First-principles data

Formula, Symmetry, Functional, Remark, Cell volume per atom [A^3/atom], observed
Na₄SnS₄, "P4̄2₁c, No. 114", PET-OMAD-S (machine-learned potential), -, 23, -
ScIn2N3, Immm, PET-OMat-S (machine-learned potential), -, 13, -
NbSiC₂, "R3m, No. 160", SevenNet-l3i5 (machine-learned potential), -, 12, -
clausthalite (PbSe), -, PBEsol, -, 28, volume 28.71 Å³/atom (diffraction)
La₄Mn₃FeSi₄, "I4̄2m, No. 121", PET-OMat-S (machine-learned potential), -, 21, -
ordered W₀.₅Mo₀.₅SeS, "P3m1, No. 156", GFN1-xTB (tight binding), -, 18, -
Ga₁₀AlSbP₁₂, "P1, No. 1", PET-OMAD-S (machine-learned potential), -, 21, -
ordered In₀.₃₇₅Ga₀.₃₇₅Al₀.₂₅P, "C2, No. 5", PBE, -, 23, -
ordered Cd₀.₇₅Hg₀.₂₅S₀.₂₅Te₀.₇₅, "R3m, No. 160", Stillinger-Weber (force field), -, 31, -
TiNbRu₂, "Fm3̄m, No. 225", PET-MAD-S 1.6 (machine-learned potential), -, 15, -
fcc Cu, -, PET-OMAD-S (machine-learned potential), -, 11, volume 11.58 Å³/atom (diffraction)
ZrSn₃O₈, "Fmm2, No. 42", PBE, -, 31, -
AlSb, F-43m, PBE, -, 30, volume 28.86 Å³/atom (diffraction)
ordered In₀.₅Ga₀.₅As, "Cm, No. 8", PBEsol, -, 25, -
vulcanite (CuTe), "Pmmn, No. 59", PBE+D3, -, 23, volume 22.45 Å³/atom (diffraction)
ordered In₀.₈Al₀.₂P, "R3m, No. 160", PET-MAD-S 1.6 (machine-learned potential), -, 25, -
YAs, "I4/mmm, No. 139", SevenNet-l3i5 (machine-learned potential), -, 25, YAs (Fm-3m): volume 24.21 Å³/atom (diffraction)
PdNiGe₂, "Pmn2₁, No. 31", PBEsol, -, 15, -
ordered GaTe₀.₅Se₀.₅, "P6₃mc, No. 186", PBE+D3(BJ), -, 27, -
ordered CdSe₀.₅S₀.₅, "P4̄m2, No. 115", PBE, -, 28, -
ZrRuSi, "P6̄2m, No. 189", PBE, -, 16, volume 15.78 Å³/atom (diffraction)
VCo₃N, "P4/mmm, No. 123", MACE-MPA-0 (machine-learned potential), -, 10, -
ordered CoGe₀.₂₅Si₀.₇₅, "Pm, No. 6", PET-OMat-S (machine-learned potential), -, 12, -
NaLiPtH₄, "I4̄m2, No. 119", SevenNet-0 (machine-learned potential), doubtful: it relaxed to a cell whose proportions differ from the given one's by over 8%, 12, -
ordered Zr₀.₅Ti₀.₅O₂, "Pc, No. 7", PBE+rVV10L, -, 11, -
TiMoCu₂, "Pmn2₁, No. 31", vdW-DF, -, 15, -
InI, "Cmcm, No. 63", r2SCAN, -, 38, volume 37.35 Å³/atom (diffraction)
ordered Ba₀.₅Sr₀.₅ZrO₃, "Pmm2, No. 25", SevenNet-0 (machine-learned potential), -, 15, -
ordered Si₀.₃₇₅Ge₀.₆₂₅, "P4̄3m, No. 215", PET-OMAD-S (machine-learned potential), -, 22, -
ordered Ge₀.₅Si₀.₅O₂, "I4₁/amd, No. 141", r2SCAN, -, 9, -
C14 ZrAl₂, -, PBEsol, -, 17, -
Fe₆Sn₃Si₂Ge, "P6̄m2, No. 187", PBEsol, -, 15, -